DFT results

## In2AgP (space group Cmcm)
MS-PBEl results
density of states within about 0.2 eV of the Fermi level: 0.405 states/eV per atom

## orthorhombic-I ZrO2 (space group Pbca), +1.6% biaxial strain in the (001) plane
PBEsol results
calculated smallest direct gap: 3.752 eV
lab value: unstrained ZrO2 (monoclinic, P21/c): smallest direct gap 5.3 eV (electron energy loss spectroscopy)

## tetragonal CuAl2NSe2 (space group I-4m2)
WC results
remark: doubtful: it includes the strain energy of another functional's geometry
formation energy: -0.70 eV per atom

## tetragonal Ir3Pt2Al5 (space group P4/mmm), -1% biaxial strain in the (001) plane
HSE06 results
calculated band gap: 0.00 eV

## TaTiCo2 (space group P4/mmm), -1.5% uniaxial strain along [001]
PBEsol+DMFT results
largest lasting moment of a d shell in the paramagnet: 0.418 μB
largest instantaneous moment of a d shell: 1.616 μB
mass enhancement of the quasiparticles: 1.545

## trigonal Hf2Sn3Se10 (space group P-3m1)
rev-vdW-DF2 results
hole mass (harmonic mean over directions): 0.561 m_e

## LaYScAlO6 (space group R3), -1.5% uniaxial strain along [11-20], other dimensions held
LDA results
remark: doubtful
hole mass (harmonic mean over directions): 1.811 m_e

## trigonal TlGeBiI6 (space group P312), on the lattice of CsGeBiI6
PBEsol results
hole mass (harmonic mean over directions): 1.193 m_e

## orthorhombic SrMgSi (space group Pnma), +2% uniaxial strain along [100]
HSE06 results
calculated smallest direct gap: 0.436 eV
energy relative to the unstrained cell: 2.971 meV/atom
uniaxial stress, positive in tension: 1.868 GPa

## V7Ru (space group I4/mmm), -4.5% uniaxial strain along [001], other dimensions held
r²SCAN+rVV10 results
calculated band gap: 0.00 eV

## hexagonal LaNbB4 (space group P6/mmm)
TM results
volume: 11.0 Å³ per atom

## trigonal BaTiV2O8 (space group P-3m1)
r2SCAN results
elastic constant C33: 101.1 GPa
elastic constant C44: 33.11 GPa
Poisson's ratio (Hill average): 0.303
longitudinal speed of sound in a polycrystal: 5.852 km/s
transverse speed of sound in a polycrystal: 3.111 km/s
elastic Debye temperature: 414.1 K

## VTi2Si2C5 (space group P3m1)
HSE06 results
remark: doubtful
volume: 11.5 Å³ per atom

## tetragonal Fe5GaIn2 (space group P4/mmm), at 10 GPa
r2SCAN results
volume: 13.5 Å³ per atom

## cubic Cs2KVI6 (space group Fm-3m)
PBEsol results
remark: doubtful: the average over energy may be far from the value at the Fermi level itself, and can even change the other way
density of states within about 0.2 eV of the Fermi level: 0.742 states/eV per atom

## monoclinic AlNi7 (space group P2/m)
r2SCAN results
density: 8.401 g/cm³
mean distance to the nearest neighbour: 2.459 Å
lattice constant a: 4.234 Å
lattice constant b: 2.535 Å
lattice constant c: 8.228 Å
β of the conventional cell: 101.5 °